tetragonal TiTaRh2 (No. 123) | DFT-r2SCAN | V/N: 15.2 Å³/atom
tetragonal VW4Cr3 (No. 123) | DFT-r2SCAN | V/N: 13.8 Å³/atom
triclinic C11H13ClN2O5S (No. 2) | r2SCAN+rVV10 | V/N: 9.7 Å³/atom
hexagonal Rb3U3Ge2O13 (No. 190) | r2SCAN+U | V/N: 16.9 Å³/atom [expt.: volume = 16.68 Å³/atom (293 K, diffraction)]
hexagonal CoAuSe2 (No. 194) | DFT-r2SCAN | V/N: 19.7 Å³/atom
monoclinic Ag2MnS3 (No. 9) | DFT-r2SCAN | V/N: 21.6 Å³/atom
SrLaO2I (Cmcm) | r2SCAN+rVV10 | V/N: 24.0 Å³/atom
tetragonal Cu4MnTe4 (No. 121) | DFT-r2SCAN | V/N: 23.4 Å³/atom
monoclinic Mo6Fe11C5 (No. 12) | DFT-r2SCAN | V/N: 11.2 Å³/atom
monoclinic LiPuAs2 (No. 6) | DFT-r2SCAN | V/N: 20.4 Å³/atom
Ba2PaO3N (Immm) | DFT-r2SCAN | V/N: 19.0 Å³/atom
tetragonal MgFeGa (No. 129) | DFT-r2SCAN | V/N: 16.0 Å³/atom